Q: What does mBJ give for In2GaAl2N5 [I-4m2]?
A: The hole eff. mass (directional harmonic avg.) is 0.631 mₑ.

Q: What does DFT (r2SCAN) give for Al4AuCuSc6 [I4/mmm]?
A: The elastic constant C33 is 104.8 GPa, the elastic constant C44 is 75.65 GPa, the Hill-averaged Poisson ratio is 0.290, the aggregate compressional wave velocity V_P is 5.595 km s⁻¹, the S-wave velocity of the polycrystalline material is 3.044 km s⁻¹ and the Debye temperature from elastic constants is 379.2 K.

Q: What does r²SCAN+D4 give for Sb4O2S2TeSe [P-1] (P-1 order with 100% unlike pairs)?
A: The theoretical VBM–CBM gap is 0.86 eV.

Task: estimate the PET-OMat-S (machine-learned potential) result for InAl3N3Sb [Cm].
Answer: modulus of rigidity (Hill average) 33.36 GPa, Young's modulus (Voigt–Reuss–Hill average) 86.98 GPa, Hill-averaged Poisson ratio 0.304, aggregate compressional wave velocity V_P 5.044 km s⁻¹, S-wave velocity of the polycrystalline material 2.678 km s⁻¹ and Debye temperature from elastic constants 353.3 K

Q: What does PET-OMat-S (machine-learned potential) give for MgCd3S2Se2 [R3m] (remark: without LO-TO splitting)?
A: The top zone-centre optical mode is 345 cm^-1.

Task: estimate the hybrid DFT (HSE06) result for MnFePd2 [I4/mmm] (remark: not the ground state).
Answer: magnetization M 2.11 μB per atom

Q: What does DFT (r2SCAN) give for BeNi2Si [P4/mmm]?
A: The softest optical mode frequency at q = 0 (negative if unstable) is 160.0 cm^-1.

Q: What does EAM (force field) give for Mo3Co3Cu [R3m]?
A: The V/N is 13.9 Å^3/atom.

Q: What does DFT (r2SCAN) give for CdCu2SnTe4 [Aem2]?
A: The electronic DOS in a window of about ±0.4 eV centered on the Fermi energy is 0.297 states/eV per atom, the modulus of rigidity (Hill average) is 16.15 GPa, the Young's modulus (Voigt–Reuss–Hill average) is 43.37 GPa, the Hill-averaged Poisson ratio is 0.343, the aggregate compressional wave velocity V_P is 3.374 km s⁻¹ and the S-wave velocity of the polycrystalline material is 1.651 km s⁻¹.

Task: estimate the DFT (r2SCAN) result for CGaLi [P6_3/mmc].
Answer: V/N 12.3 Å^3/atom

Q: What does hybrid DFT (HSE06) give for BaPtZn3 [Pm-3m]?
A: The bulk modulus K is 66 GPa.

Task: estimate the DFT (PBEsol) result for SSe2TeZn4 [P-4m2].
Answer: hole eff. mass (directional harmonic avg.) 0.236 mₑ, modulus of rigidity (Hill average) 28.39 GPa, Young's modulus (Voigt–Reuss–Hill average) 74.25 GPa, elastic constant C11 111.0 GPa and elastic constant C12 30.98 GPa

Q: What does SG4 give for Cu2GeHgSe2Te2 [P1] (remark: doubtful: it includes the strain energy of another functional's geometry)?
A: The ΔE_f is -0.12 eV atom⁻¹.

Task: estimate the r²SCAN+D3(BJ) result for Ga4Al4Te3SeS4 [P3m1] (-1.5% uniaxial strain along [11-20]).
Answer: E_strain 1.674 meV/atom and uniaxial normal stress (compression negative) -1.387 GPa

Task: estimate the HSE06@PBE result for In2O3 [Pbcn] (+1.2% shear strain between [001] and [010]).
Answer: theoretical minimum direct band gap 2.402 eV
Measurements on unstrained In2O3 (cubic bixbyite, Ia-3) find a band gap of 2.9 eV.

Task: estimate the DFT (PBEsol) result for AgGe2Te3 [C2/c].
Answer: V/N 24.6 Å^3/atom